First-principles data

[HSE06+D3(BJ)] FeS (P4/nmm, No. 129) (remark: without LO-TO splitting): highest optical phonon frequency at Γ = 461 1/cm
[r2SCAN meta-GGA] matlockite (PbFCl) (remark: without LO-TO splitting): highest optical phonon frequency at Γ = 293 1/cm
[GGA-PBEsol] Ca₃Al₄Sn₂ (P6̄2m, No. 189) (remark: without LO-TO splitting): highest optical phonon frequency at Γ = 264 1/cm
[GGA-PBEsol] Ti₃CN₂ (Immm, No. 71) (remark: without LO-TO splitting): highest optical phonon frequency at Γ = 662 1/cm
[PET-OMAD-S (machine-learned potential)] ScPtAs (F-43m) (remark: without LO-TO splitting): highest optical phonon frequency at Γ = 245 1/cm
[GGA-PBEsol] ScCuTe₂ (P4̄2₁m, No. 113) (remark: without LO-TO splitting): highest optical phonon frequency at Γ = 254 1/cm
[MACE-MPA-0 (machine-learned potential)] LiSc₂TaO₆ (R3, No. 146), +2.25% biaxial strain in the (0001) plane, other dimensions held (remark: without LO-TO splitting): highest optical phonon frequency at Γ = 710 1/cm
[GGA-PBEsol] NbFe₄Pd (F4̄3m, No. 216) (remark: without LO-TO splitting): highest optical phonon frequency at Γ = 372 1/cm
[PET-OMAD-S (machine-learned potential)] anatase TiO₂, +0.8% uniaxial strain along [001] (remark: without LO-TO splitting): highest optical phonon frequency at Γ = 616 1/cm; vs expt.: unstrained TiO2 (anatase, I41/amd): highest zone-centre phonon = 639 cm⁻¹ (powder, Raman)
[r2SCAN meta-GGA] HfRh₂Co (P4/mmm, No. 123) (remark: without LO-TO splitting): highest optical phonon frequency at Γ = 221 1/cm
[Stillinger-Weber (force field)] CdHgSTe (Cm), +3.6% shear strain between [010] and [001] (remark: without LO-TO splitting): highest optical phonon frequency at Γ = 344 1/cm
[GGA-PBEsol] LuCoH₆ (R3̄m, No. 166), +2.25% biaxial strain in the (0001) plane, other dimensions held (remark: without LO-TO splitting): highest optical phonon frequency at Γ = 1988 1/cm
[MACE-MPA-0 (machine-learned potential)] KCa₂InBr₆ (R3, No. 146) (remark: without LO-TO splitting): highest optical phonon frequency at Γ = 177 1/cm
[SevenNet-0 (machine-learned potential)] SrAg₃Si₂ (P6/mmm, No. 191) (remark: without LO-TO splitting): highest optical phonon frequency at Γ = 270 1/cm
[rVV10] TiPt₂S₃Se₃ (P3m1, No. 156) (remark: without LO-TO splitting): highest optical phonon frequency at Γ = 308 1/cm
[r2SCAN meta-GGA] Co₂CuAl₃ (Cmmm, No. 65) (remark: without LO-TO splitting): highest optical phonon frequency at Γ = 366 1/cm
[GGA-PBEsol] antiperovskite Ca₃SnO, +1.5% biaxial strain in the (111) plane (remark: without LO-TO splitting): highest optical phonon frequency at Γ = 284 1/cm
[MACE-MPA-0 (machine-learned potential)] Al4P3Sb (P3m1), on the lattice of Ga4P3Sb (remark: without LO-TO splitting): highest optical phonon frequency at Γ = 434 1/cm
[PET-MAD-S 1.6 (machine-learned potential)] Zn₃Si (Pmm2, No. 25) (remark: without LO-TO splitting): highest optical phonon frequency at Γ = 258 1/cm
[HSE06 hybrid DFT] Al₃Ga₂As₅ (Imm2, No. 44) (remark: without LO-TO splitting): highest optical phonon frequency at Γ = 371 1/cm
[GGA-PBEsol] NiSb2 (Fm-3m) (remark: without LO-TO splitting): highest optical phonon frequency at Γ = 136 1/cm
[GGA-PBEsol] LaScPd2 (P4/mmm) (remark: without LO-TO splitting): highest optical phonon frequency at Γ = 215 1/cm
[vdW-DF3-opt2] Cs₃Au₂Br (Immm, No. 71), at 2 GPa (remark: without LO-TO splitting): highest optical phonon frequency at Γ = 110 1/cm
[GGA-PBEsol] Al₂PSb (R3m, No. 160), on the lattice of Ga2PSb (remark: without LO-TO splitting): highest optical phonon frequency at Γ = 435 1/cm